{"formula": "Li3Al2", "sg": "R-3m", "xc": "PBE", "volume [Å³ per atom]": 16.1}
{"formula": "Ni2Pd4As3", "sg": "Amm2", "xc": "r2SCAN", "formation energy [eV per atom]": -0.32}
{"formula": "CrMoF6", "sg": "P321", "xc": "r2SCAN+U", "formation energy [eV per atom]": -2.87}
{"formula": "scotlandite (PbSO3)", "xc": "PBE", "volume [Å³ per atom]": 15.5, "measured": "volume 14.77 Å³/atom (diffraction)"}
{"formula": "La3Y2Sb3As", "sg": "P6_3/mcm", "xc": "r2SCAN", "volume [Å³ per atom]": 29.6}
{"formula": "KCoIO6", "sg": "P312", "case": "double counting: following, kelvin: 600", "xc": "PBEsol+DMFT at 600 K, paramagnetic", "paramagnet's largest lasting local moment along one axis by DMFT [μB]": 1.0, "largest instantaneous local moment along one axis by DMFT [μB]": 1.55}
{"formula": "SrAcVTcO6", "sg": "P-1", "xc": "r2SCAN", "density [g/cm³]": 7.46, "cohesive energy [eV/atom]": 6.20}
{"formula": "KCrPO4", "sg": "C2/c", "xc": "PBEsol", "density [g/cm³]": 3.19}